Simulation summary

We ran r2SCAN meta-GGA on L12 Co₃Ti [Pm3̄m, No. 221] (remark: doubtful) and found that its cell length a is 3.586 Å, its ρ is 8.089 g/cm^3, its average nearest-neighbor distance ⟨dNN⟩ is 2.536 Å, its minimum distance from Co to its nearest neighbors is 2.536 Å and its d_max from Co to its first coordination shell is 2.536 Å. Experiment gives it a = 3.614 Å (cubic).

We ran r2SCAN meta-GGA on VNbMoP3 [R3] (+1.6% biaxial strain in the (0001) plane) (remark: without LO-TO splitting) and found that its highest-frequency Γ mode without LO–TO splitting is 407 cm⁻¹.

When CdZn3Se3Te [P3m1] (+0.75% uniaxial strain along [11-20]) is calculated with SevenNet-0 (machine-learned potential), the lowest Γ-point phonon frequency excluding acoustic modes (imaginary reported as negative) is 22.44 cm⁻¹.

We ran DFT (PBEsol) on CuPt₃Ti₄ [Pmmm, No. 47] and found that its volume is 15 Å³ per atom.

When TiCdLi₂O₄ [I4̄, No. 82] is calculated with r2SCAN meta-GGA, the volume is 12 Å³ per atom.

We ran rVV10 on alpha-arsenic(III) selenide ([001] axis strained uniaxially by -3%) (remark: without LO-TO splitting) and found that its highest-frequency Γ mode without LO–TO splitting is 258 cm⁻¹.

We ran PET-OMAD-S (machine-learned potential) on WZrGeSi₃ [P4mm, No. 99] and found that its volume is 15 Å³ per atom.

We ran HISS+SOC on TiMo7 [P4/mmm] and found that its calculated band gap is 0.0 eV.

We ran DFT (PBEsol) on Ti6C [P-31m] and found that its volume is 15 Å³ per atom.

We ran r2SCAN meta-GGA on Au₃Na₂KSbP [R3m, No. 160] (-0.8% (0001) biaxial strain) and found that its lowest Γ-point phonon frequency excluding acoustic modes (imaginary reported as negative) is 33.68 cm⁻¹.

When SrMgZnGa2 [I-4m2] (at 2 GPa) is calculated with r2SCAN meta-GGA, the volume change is -3.571 %.

When AuBaO₄ [P1̄, No. 2] is calculated with DD-r2SCANH, the calculated band gap is 2.7 eV.

We ran r2SCAN meta-GGA on Ga₄La₄SeS [C2/m, No. 12] (remark: without LO-TO splitting) and found that its highest-frequency Γ mode without LO–TO splitting is 240 cm⁻¹.

We ran PET-MAD-S 1.6 (machine-learned potential) on Nb₃Ge₅As [C2, No. 5] and found that its lowest Γ-point phonon frequency excluding acoustic modes (imaginary reported as negative) is 124.0 cm⁻¹.

When C₆H₄ClNO₂ [P1, No. 1] (under 1 GPa) is calculated with rVV10, the lowest Γ-point phonon frequency excluding acoustic modes (imaginary reported as negative) is 75.75 cm⁻¹.

We ran rVV10 on MoN₂F₄ [P1̄, No. 2] (under 2 GPa) (remark: without LO-TO splitting) and found that its highest-frequency Γ mode without LO–TO splitting is 2322 cm⁻¹.

We ran PET-OMat-S (machine-learned potential) on Ga₂PdV [P4/mmm, No. 123] (remark: without LO-TO splitting) and found that its highest-frequency Γ mode without LO–TO splitting is 252 cm⁻¹.

We ran PET-OMat-S (machine-learned potential) on 4H-ZnS [P63mc] and found that its volume is 20 Å³ per atom. In experiments on it, the volume is 19.81 Å³/atom (4-layer polytype, diffraction).

We ran SevenNet-0 (machine-learned potential) on Cu₄PbBaO₆ [C2/m, No. 12] and found that its volume is 15 Å³ per atom.

We ran r2SCAN meta-GGA on BaSnF6 [Fm-3m] (+0.8% biaxial strain in the (001) plane) and found that its calculated band gap is 6.7 eV.

When NaCaCO3F [P-6m2] is calculated with AM05, the calculated direct gap Eg,dir is 4.050 eV.

We ran r2SCAN meta-GGA on InSc₂YN₄ [Cmmm, No. 65] (-0.5% (001) biaxial strain) and found that its lowest Γ-point phonon frequency excluding acoustic modes (imaginary reported as negative) is 131.8 cm⁻¹.

We ran SOGGA on CsNa2Sb [Fm-3m] and found that its incompressibility is 20 GPa.

We ran DFT (PBEsol) on GaZn₂Sc [P4/mmm, No. 123] and found that its volume is 16 Å³ per atom.